Task: estimate the GGA-PBEsol result for WSn$_3$S$_5$Se$_3$ (No. 8).
Answer: average volume per atom 24.0 Å^3/atom

Q: What does r²SCAN give for CsPdC2N2Br (I4/mmm) (at 4 GPa)?
A: The average volume per atom is 21.8 Å^3/atom.

Task: estimate the revTPSS result for SnTiSe$_4$ (No. 112).
Answer: average volume per atom 29.3 Å^3/atom

Task: estimate the HSE result for LaRuPbSi (No. 11) (+2% strain applied along the [010] axis).
Answer: average volume per atom 22.3 Å^3/atom

Task: estimate the CHGNet 0.3.0 (machine-learned potential) result for wurtz-stannite MgCu$_2$SiSe$_4$ (+0.5% strain applied along the [010] axis).
Answer: average volume per atom 22.6 Å^3/atom
In experiments on unstrained MgCu2SiSe4 (Pmn21), the volume is 21.98 Å³/atom (293 K, diffraction).

Q: What does GGA-PBEsol give for Nb2Mn3Pt (P63/mmc)?
A: The average volume per atom is 13.5 Å^3/atom.

Task: estimate the HISS result for HfRhSn (No. 62).
Answer: average volume per atom 18.9 Å^3/atom

Q: What does r²SCAN give for Sc2PdAg (Fm-3m)?
A: The average volume per atom is 18.9 Å^3/atom.

Task: estimate the r²SCAN+rVV10 result for Sc4InSeS2 (P2/m).
Answer: average volume per atom 19.8 Å^3/atom

Task: estimate the GGA-PBEsol result for MgVCl$_6$ (No. 148).
Answer: average volume per atom 21.2 Å^3/atom

Q: What does GGA-PBEsol give for Nb$_2$MoIr$_3$Co$_6$ (No. 47) (biaxially strained by -1.2% in the (001) plane)?
A: The average volume per atom is 12.4 Å^3/atom.

Task: estimate the rVV10 result for CS2 (P42/mnm).
Answer: average volume per atom 25.6 Å^3/atom

Q: What does rev-vdW-DF2 give for Ta8Te3 (R-3m)?
A: The average volume per atom is 19.8 Å^3/atom.

Q: What does HSE06+D3 give for Sn4H6Cl10Ge4 (P-1)?
A: The average volume per atom is 26.9 Å^3/atom.

Task: estimate the HSE result for Au$_2$CdSiTe$_4$ (No. 121).
Answer: average volume per atom 30.8 Å^3/atom

Task: estimate the GGA-PBEsol result for SrPbCu4O6 (C2/m).
Answer: average volume per atom 13.3 Å^3/atom

Task: estimate the GGA-PBEsol result for Ba2ZnAsBi (P21/m) (-2% biaxial strain in the (010) plane).
Answer: average volume per atom 33.7 Å^3/atom

Task: estimate the r²SCAN result for ScTaBi (No. 139).
Answer: average volume per atom 22.2 Å^3/atom

Task: estimate the r²SCAN+SOC result for In$_5$AlN$_4$Sb$_2$ (No. 156).
Answer: average volume per atom 19.2 Å^3/atom

Q: What does r²SCAN+rVV10 give for GeFBr (No. 12)?
A: The average volume per atom is 23.7 Å^3/atom.

Task: estimate the rVV10 result for C3H5N5 (P21/c) (at 2 GPa).
Answer: average volume per atom 8.0 Å^3/atom
Experimentally, C3H5N5 (P21/c) at ambient pressure has a volume of 9.01 Å³/atom (298 K, diffraction).

Q: What does GGA-PBEsol give for Y2Ni4InSi3 (P-4m2)?
A: The average volume per atom is 15.5 Å^3/atom.

Task: estimate the r²SCAN result for delta-AuSn (+0.75% strain applied along the [0001] axis).
Answer: average volume per atom 23.1 Å^3/atom
Experiment gives unstrained AuSn (P63/mmc) a volume of 22.35 Å³/atom (diffraction).

Task: estimate the GGA-PBEsol result for TiCoNi2 (P4/mmm) (-2% biaxial strain in the (001) plane).
Answer: average volume per atom 10.9 Å^3/atom

Task: estimate the r²SCAN+rVV10 result for SiSb (No. 160).
Answer: average volume per atom 28.4 Å^3/atom

Q: What does HSE give for L10 VRh (+1% strain applied along the [100] axis)?
A: The average volume per atom is 13.2 Å^3/atom.
Measurements on unstrained VRh (P4/mmm) find a volume of 13.58 Å³/atom (diffraction).

Q: What does rVV10 give for C$_{38}$H$_{22}$ (No. 14) (under 2 GPa) (remark: doubtful: the cell isn't fully relaxed)?
A: The average volume per atom is 9.2 Å^3/atom.
Experiment gives C38H22 (P21/c) at ambient pressure a volume of 10.64 Å³/atom (173 K, diffraction).

Q: What does GGA-PBEsol give for Mn$_{13}$Sn$_3$ (No. 221) (remark: doubtful)?
A: The average volume per atom is 12.7 Å^3/atom.

Q: What does LDA give for cubic Cu$_3$N (biaxially strained by +0.8% in the (110) plane)?
A: The average volume per atom is 13.1 Å^3/atom.
When unstrained Cu3N (Pm-3m) is measured, the volume is 13.87 Å³/atom (diffraction).

Task: estimate the r²SCAN result for NaSeO4 (P-1).
Answer: average volume per atom 14.1 Å^3/atom

Q: What does HSE give for Si2Ge3 (R3m) (at 4.5 GPa)?
A: The average volume per atom is 20.6 Å^3/atom.

Q: What does HSE06+D3 give for Bi$_2$S$_2$ICl (No. 156)?
A: The average volume per atom is 31.1 Å^3/atom.